[SevenNet-l3i5 (machine-learned potential)] Zn2PH in P-6m2: volume = 16.7 Å³/atom
[r²SCAN+D3(BJ)] Sn5CdO6 in Cm, under 10 GPa pressure: volume = 14.5 Å³/atom
[rigid-ion Morse (force field)] MgZn3O4 in I-42m, +3% biaxial strain in the (001) plane: volume = 11.8 Å³/atom
[GFN1-xTB (tight binding)] Mo2S3Se in P3m1 (remark: doubtful: it relaxed to a cell whose proportions differ from the given one's by over 8%): volume = 18.4 Å³/atom
[DFT-PBE] Sr2RhO2S2 in Imm2, -0.75% uniaxial strain along [001]: volume = 18.6 Å³/atom
[GFN1-xTB (tight binding)] Al3GaAs4 in P2/m (remark: doubtful: it relaxed to a cell whose proportions differ from the given one's by over 8%): volume = 17.4 Å³/atom
[DFT-PBEsol] Ge2Si9C in P3m1, (0001)-plane biaxial strain: -0.8%: volume = 18.7 Å³/atom
[DFT (LDA)] TiF2Br2 in Cmmm, (010)-plane biaxial strain: -1%: volume = 22.4 Å³/atom
[revTPSS] CrTaN2 in P4/mmm: volume = 9.9 Å³/atom
[GFN1-xTB (tight binding)] WMoS2Se2 in P3m1: volume = 18.3 Å³/atom
[DFT (LDA)] beta′-AgZn in Pm-3m: volume = 14.6 Å³/atom; vs lab value: volume = 15.72 Å³/atom (diffraction)
[DFT-PBEsol] Hg2SSe in P-4m2: volume = 27.3 Å³/atom
[BLYP] VNb2Ti2N5 in I4mm, (100)-plane biaxial strain: -2%: volume = 10.2 Å³/atom
[SevenNet-l3i5 (machine-learned potential)] VTi2WSi4 in Pmm2, (001)-plane biaxial strain: -0.75% (remark: doubtful: it relaxed to a cell whose proportions differ from the given one's by over 8%): volume = 14.2 Å³/atom
[DFT-PBEsol] Zn8Cd2S8TeSe in Pm: volume = 21.4 Å³/atom
[MACE-MPA-0 (machine-learned potential)] Nb4Ta3ZrN8 in P3m1, under 12 GPa pressure: volume = 10.6 Å³/atom